Simulation summary

- Al1 Co2 Si2 (P-3m1, No. 164): r2SCAN meta-GGA softest optical mode frequency at q = 0 (negative if unstable) 221.7 cm⁻¹
- Mo4 Pt1 Rh3 (Fmm2, No. 42): v2-sregTM density of states within about 0.2 eV of the Fermi energy 0.647 states/eV per atom
- B1 O4 V1 (I41/amd, No. 141): DFT (PBEsol) CBM effective mass 3.53 m_0
- rutile titanium dioxide (P42/mnm, No. 136), applied [110]–[001] shear of +1.8%: r2SCAN meta-GGA (remark: doubtful: two programs disagree under PBEsol) softest optical mode frequency at q = 0 (negative if unstable) 49.15 cm⁻¹
- Ca1 Hf1 Sb2 (R3m, No. 160): MACE-MPA-0 (machine-learned potential) V/N 28.5 Å^3/atom
- Br1 Cl1 H4 Mg1 O2 (Cm, No. 8): SOGGA11-X calculated VBM–CBM gap 7.23 eV
- ordered Ga0.75Al0.25P0.25As0.75 (Pmm2, No. 25): DFT (PBEsol) V/N 22.1 Å^3/atom
- Mg3BN3 (P63/mmc), -1% biaxial strain in the (0001) plane: PET-OMat-S (machine-learned potential) V/N 12.5 Å^3/atom; vs experiment: unstrained Mg3BN3 (P63/mmc): volume = 12.46 Å³/atom (diffraction)
- ordered Mg0.25Cd0.5Hg0.25Se (I-42m, No. 121), under biaxial strain of -2.4% in the (001) plane: r2SCAN meta-GGA V/N 27.9 Å^3/atom
- Al2 As3 Bi3 In4 (P3m1, No. 156): r2SCAN meta-GGA V/N 31.2 Å^3/atom
- As2 Cd2 Sr1 (P-3m1, No. 164): PBEsol on HSE06 bands + SOC orientation-averaged electron mobility at room temperature 1929 cm²/(V s), μe in the basal plane at room temperature 2210 cm²/(V s), electron mobility parallel to c at room temperature 1366 cm²/(V s), hole mobility μh at room temperature (averaged over directions) 195.5 cm²/(V s), basal-plane hole mobility at room temperature 234.2 cm²/(V s), mobility of holes in the c direction at room temperature 118.2 cm²/(V s)
- MgCd2S3 (P3m1), -2% biaxial strain in the (0001) plane: DFT (PBEsol) strain-induced change in total energy 5.643 meV atom⁻¹, average in-plane stress (σxx + σyy)/2 (tensile > 0) -1.899 GPa
- C2 P1 Sb1 Y4 (P-6m2, No. 187): r2SCAN-L V/N 20.8 Å^3/atom
- Cu1 Ti2 Zr1 (P4/mmm, No. 123): DFT (PBEsol) density of states within about 0.2 eV of the Fermi energy 0.993 states/eV per atom, average vF 2.126 10⁵ m/s, GH 46.04 GPa, Young's modulus (Voigt–Reuss–Hill average) 122.5 GPa, second-order elastic constant C11 188.9 GPa, second-order elastic constant C12 64.29 GPa
- La1 Lu5 O12 W1 (P1, No. 1): HSE06 hybrid DFT calculated VBM–CBM gap 4.37 eV
- Cs2KInBrCl3 (Pm): r2SCAN meta-GGA mean bond length at the Br site for 6-fold coordination 3.434 Å, mean bond length at the Cl site for 6-fold coordination 3.358 Å
- Pt1 S1 Se3 Zr1 (P3m1, No. 156), under biaxial strain of +0.75% in the (0001) plane: r2SCAN+D3(BJ) strain-induced change in total energy 1.344 meV atom⁻¹, average in-plane stress (σxx + σyy)/2 (tensile > 0) 1.242 GPa
- ordered Cd0.25Zn0.75S0.5Te0.5 (R3m, No. 160): HSE06 hybrid DFT calculated VBM–CBM gap 0.71 eV
- Cl1 F1 Rb1 (I4/mmm, No. 139): HSE06 hybrid DFT calculated direct band gap 4.933 eV
- Ca1 In4 La1 (Imm2, No. 44): HSE06 hybrid DFT (remark: without LO-TO splitting) ω_max(Γ) 164 cm⁻¹
- zinc-blende mercury selenide, under biaxial strain of +1% in the (110) plane: BEEF-vdW (remark: without LO-TO splitting) ω_max(Γ) 103 cm⁻¹; vs experiment: unstrained HgSe (F-43m): highest zone-centre phonon = 133 cm⁻¹ (90 K, Raman scattering)
- ordered SrMnSn0.5Ge0.5 (Imma, No. 74): HSE06 hybrid DFT (remark: not the ground state; doubtful) V/N 27.4 Å^3/atom
- inverse Heusler Mn2RuSn: DFT (PBEsol) (remark: doubtful; without LO-TO splitting) ω_max(Γ) 244 cm⁻¹
- ordered BeSn0.5Si0.5As2 (I-4, No. 82): HISS θD^el 423.9 K
- Ca3 Mo1 O6 (C2/m, No. 12): MACE-MPA-0 (machine-learned potential) GH 45.34 GPa, Young's modulus (Voigt–Reuss–Hill average) 119.2 GPa, Poisson's ratio (Hill) 0.314, longitudinal wave speed cL in a polycrystal 6.598 km/s, shear sound speed (polycrystalline) 3.436 km/s, θD^el 480.7 K
- Mo1 Si4 Ta2 Ti1 (Pmm2, No. 25): PET-OMAD-S (machine-learned potential) GH 56.75 GPa, Young's modulus (Voigt–Reuss–Hill average) 153.9 GPa, Poisson's ratio (Hill) 0.356, longitudinal wave speed cL in a polycrystal 5.444 km/s, shear sound speed (polycrystalline) 2.576 km/s, θD^el 349.9 K
- vanadium pentafluoride (Cc, No. 9), under 1.5 GPa pressure: MACE-MPA-0+D3(BJ) (machine-learned potential) softest optical mode frequency at q = 0 (negative if unstable) -29.68 cm⁻¹
- aluminum niobate (P2/c, No. 13): r2SCAN meta-GGA static dielectric constant ε0 22.0; vs experiment: AlNbO4 (C2/m): static permittivity = 12 (ceramic, microwave frequency)
- Hf2MoSiC4 (P3m1): HSE06 hybrid DFT density of states within about 0.2 eV of the Fermi energy 0.197 states/eV per atom, GH 33.27 GPa, Young's modulus (Voigt–Reuss–Hill average) 94.26 GPa, second-order elastic constant C11 278.1 GPa, second-order elastic constant C12 136.9 GPa, second-order elastic constant C13 126.9 GPa
- Pt6 Si4 Zr1 (P-6m2, No. 187): r2SCAN+SOC ΔHf -0.77 eV atom⁻¹
- Mg3ZnGe2O8 (R-3m): DFT (PBEsol) (remark: doubtful) directionally averaged hole effective mass (harmonic mean) 1.380 m_0
- Ba2Nb2O7 (C2/m), at 12 GPa: HSE06 hybrid DFT (remark: without LO-TO splitting) ω_max(Γ) 888 cm⁻¹